{"compound": "monoclinic CsCd2AlTe4", "space_group": "P2", "method": "DFT (r2SCAN)", "mean atomic volume [Å^3/atom]": 43.8}
{"compound": "ZrCuAl2", "space_group": "R-3m", "method": "DFT (PBEsol)", "mean atomic volume [Å^3/atom]": 15.8}
{"compound": "monoclinic MnCrF6", "space_group": "C2/c", "method": "r2SCAN+U", "mean atomic volume [Å^3/atom]": 16.8}
{"compound": "orthorhombic Ca2C", "space_group": "Pnma", "method": "DFT (r2SCAN)", "mean atomic volume [Å^3/atom]": 19.1}
{"compound": "trigonal ScOs2C2", "space_group": "P-3m1", "system": "spin polarisation off", "method": "DFT (r2SCAN)", "mean atomic volume [Å^3/atom]": 12.2}
{"compound": "fergusonite-type europium orthoniobate", "method": "DFT (r2SCAN)", "mean atomic volume [Å^3/atom]": 12.8}
{"compound": "trigonal lithium osmate", "space_group": "P321", "method": "DFT (r2SCAN)", "mean atomic volume [Å^3/atom]": 11.1}
{"compound": "monoclinic KSmZrO4", "space_group": "Pc", "method": "r2SCAN+rVV10", "mean atomic volume [Å^3/atom]": 18.2}
{"compound": "tetragonal silicon diphosphide", "space_group": "P-42m", "method": "DFT (r2SCAN)", "mean atomic volume [Å^3/atom]": 18.4, "experiment": "SiP2 (Pa-3): volume = 15.28 Å³/atom (diffraction)"}
{"compound": "Li2CrMoO4", "space_group": "R-3m", "method": "r2SCAN+U", "mean atomic volume [Å^3/atom]": 9.4}
{"compound": "Ni2In-type MnNiGa", "method": "DFT (r2SCAN)", "mean atomic volume [Å^3/atom]": 13.0}
{"compound": "trigonal Eu2Bi2S5", "space_group": "P-3m1", "method": "r2SCAN+D3", "mean atomic volume [Å^3/atom]": 25.8}